- intermetallic In$_{6}$Ga$_{8}$Sn (R$\bar{3}$, #148): r2SCAN volume 23.6 Å³/atom
- H$_{10}$N$_{6}$P$_{2}$S (P2$_{1}$/c, #14): r²SCAN+rVV10 volume 9.3 Å³/atom
- ScNpS3 (Cmcm): r2SCAN volume 21.4 Å³/atom
- lithium mercury iodide (LiHgI) (Cmcm, #63): r²SCAN+rVV10 volume 34.6 Å³/atom
- intermetallic RhPtAgSn (F$\bar{4}$3m, #216): r2SCAN volume 16.4 Å³/atom
- bismuth aluminum vanadium oxide (BiAlV$_{2}$O$_{8}$) (P$\bar{3}$m1, #164): r2SCAN volume 13.3 Å³/atom
- Br$_{2}$GeTe$_{4}$Tl$_{5}$ (Amm2, #38): r²SCAN+rVV10 volume 36.0 Å³/atom
- magnesium vanadium boride (MgVB$_{14}$) (Imma, #74): r2SCAN volume 7.7 Å³/atom
- C14H14CuIN2O2 (Pc): r²SCAN+rVV10 volume 10.5 Å³/atom
- La$_{2}$OS$_{2}$ (Cmc2$_{1}$, #36): r2SCAN volume 23.2 Å³/atom
- intermetallic IrAu$_{2}$Zn$_{6}$ (C2/m, #12): r2SCAN volume 14.5 Å³/atom
- barium silver manganese bromide (BaAg$_{2}$MnBr$_{8}$) (P$\bar{1}$, #2): r²SCAN+U+rVV10 volume 29.9 Å³/atom
- Ag$_{2}$Cl$_{6}$RbSb (R3, #146): r²SCAN+rVV10 volume 27.6 Å³/atom
- CdGeK$_{2}$Se$_{4}$ (I$\bar{4}$, #82): r²SCAN+rVV10 volume 29.8 Å³/atom
- sodium zinc indium chloride (Na$_{3}$ZnIn$_{3}$Cl$_{8}$) (R$\bar{3}$m, #166): r²SCAN+rVV10 volume 26.6 Å³/atom
- potassium cerium neptunium selenide (K$_{3}$Ce$_{2}$NpSe$_{6}$) (C2/m, #12): r²SCAN+rVV10 volume 30.8 Å³/atom
- CoAl2Br8 (C2/m): r²SCAN+U+rVV10 volume 29.9 Å³/atom
- O$_{2}$Te (P$\bar{1}$, #2): r2SCAN volume 15.8 Å³/atom; vs lab value: O2Te (P41212): volume 14.70 Å³/atom (diffraction)
- CrCsO2P2SSe4 (C2, No. 5): r²SCAN+rVV10 volume 24.2 Å³/atom
- intermetallic Ba$_{2}$Pd$_{4}$Zn$_{3}$Ga (P$\bar{4}$m2, #115): r2SCAN volume 21.0 Å³/atom
- palladium bromide (PdBr$_{3}$) (C2/c, #15): r²SCAN+rVV10 volume 26.0 Å³/atom
- zirconium sulfide (ZrS$_{2}$) (I4/m, #87): r²SCAN+rVV10 volume 26.8 Å³/atom
- Li2Pt3S4 (P21/c): r2SCAN volume 16.3 Å³/atom
- NbRuB (P-62m): r2SCAN volume 12.2 Å³/atom